First-principles data

InGa5Al2Se8 in P3m1 by PBE+D3(BJ) => atomic volume 25.1 A^3/atom
YCuTe2 in P3m1, +1.2% biaxial strain in the (10-10) plane by GGA-PBEsol => atomic volume 27.4 A^3/atom
In2Ga2As3P in P3m1, +3% biaxial strain in the (10-10) plane by GFN1-xTB (tight binding) => atomic volume 25.7 A^3/atom
Zn3Sb2 in Pn-3m, pressure: 1.5 GPa by SevenNet-0 (machine-learned potential) => atomic volume 25.2 A^3/atom
Al4NPAs2 in R3m, pressure: 9 GPa by PET-OMAD-S (machine-learned potential) => atomic volume 17.3 A^3/atom
Ga3AlN2As2 in Cmm2, under biaxial strain of -1% in the (001) plane by MACE-MPA-0 (machine-learned potential) (remark: doubtful: it relaxed to a cell whose proportions differ from the given one's by over 8%) => atomic volume 16.4 A^3/atom
CuAu-ordered GaAlN2 in P-4m2 by WC => atomic volume 11.0 A^3/atom
berlinite (AlPO4), +3% [11-20] uniaxial strain by GGA-PBEsol => atomic volume 13.5 A^3/atom [measured: unstrained AlPO4 (P3121): volume 12.89 Å³/atom (diffraction)]
Pb2SnS2Te in Immm, -4.5% biaxial strain in the (001) plane by PET-OMat-S (machine-learned potential) => atomic volume 27.4 A^3/atom
PtSSe in P3m1, P3m1 ordering, 38% unlike pairs by PBE+D3(BJ) => atomic volume 18.4 A^3/atom
Ba3GeO5 in I4/mcm by PET-OMat-S (machine-learned potential) => atomic volume 18.0 A^3/atom
PtCoGe2 in Pmc2_1 by SevenNet-l3i5 (machine-learned potential) => atomic volume 14.9 A^3/atom